Simulation summary

| compound | space group | case | functional | remark | result | experiment |
|---|---|---|---|---|---|---|
| ScNbSn4 | I422 | +0.75% biaxial strain in the (110) plane | PBEsol | - | theoretical band gap 0.00 eV | - |
| C1 Ge1 Sn2 | R3m | +2% uniaxial strain along [1-100] | LDA | - | volume 22.0 Å³/atom | - |
| aluminium tantalate | C2/c | +2.25% biaxial strain in the (001) plane | PBEsol | doubtful | mean electron mass 2.90 m_e | - |
| dhcp aluminum | P6₃/mmc | at 1.5 GPa | MEAM (force field) | - | lowest optical phonon at the zone centre (negative if imaginary) 95.68 cm⁻¹ | - |
| Cu3 Ni1 | C2/m | +2.25% biaxial strain in the (001) plane | MACE-MPA-0 (machine-learned potential) | - | energy relative to the unstrained cell 5.807 meV/atom; mean in-plane stress, positive in tension 3.483 GPa | - |
| Ba1 Cd1 F4 | R-3m | - | PBE | - | volume 17.1 Å³/atom | - |
| zinc-blende mercuric selenide | F-43m | +1.5% biaxial strain in the (001) plane | PBEsol | - | density 7.998 g/cm³; mean distance to the nearest neighbour 2.662 Å; shortest distance from Hg to its first shell of neighbours 2.662 Å; longest distance from Hg to its first shell of neighbours 2.662 Å; strain normal to the (001) plane -2.326 % | unstrained HgSe (zincblende, F-43m): density = 8.24 g/cm³ |
| ordered In₀.₇₅Ga₀.₂₅Se | I422 | - | r2SCAN+rVV10 | - | theoretical band gap 0.00 eV | - |
| B1 Ga1 K2 O4 | F-43m | at 7.5 GPa | GW (G0W0 from PBE) | - | theoretical smallest direct gap 6.111 eV | - |
| ordered Cd₀.₅Zn₀.₅ | Fd-3m | - | PBE | - | volume 19.7 Å³/atom | - |
| Si2 Ta1 Zr1 | P4/mmm | - | PET-OMat-S (machine-learned potential) | - | volume 18.2 Å³/atom | - |
| bcc chromium metal | - | at 9 GPa | r2SCAN | - | theoretical band gap 0.00 eV | Cr (bcc, Im-3m) at ambient pressure: band gap = 0 eV (a metal, no gap) |
| C3 Ge1 Sn4 | P-43m | - | PBE | - | shear modulus (Hill average) 54.33 GPa; Young's modulus (Hill average) 135.7 GPa; elastic constant C11 142.6 GPa; elastic constant C12 63.73 GPa; elastic constant C44 67.36 GPa; Poisson's ratio (Hill average) 0.249 | - |
| Li2 Nb1 O6 Ta1 | R3 | +1.6% biaxial strain in the (0001) plane | PBEsol | - | hole mass (harmonic mean over directions) 2.164 m_e; energy relative to the unstrained cell 3.407 meV/atom; mean in-plane stress, positive in tension 3.416 GPa | - |
| Ni1 Rh2 Ru1 | P3m1 | - | PBEsol | - | resistivity times mean free path, ρλ (in the basal plane) 4.929 10⁻¹⁶ Ω m²; resistivity times mean free path, ρλ (along c) 5.588 10⁻¹⁶ Ω m² | - |
| ZrO2 | Pca21 | at 7.5 GPa | PBEsol | - | volume 10.8 Å³/atom | ZrO2 (Pca21) at ambient pressure: volume = 11.28 Å³/atom (diffraction) |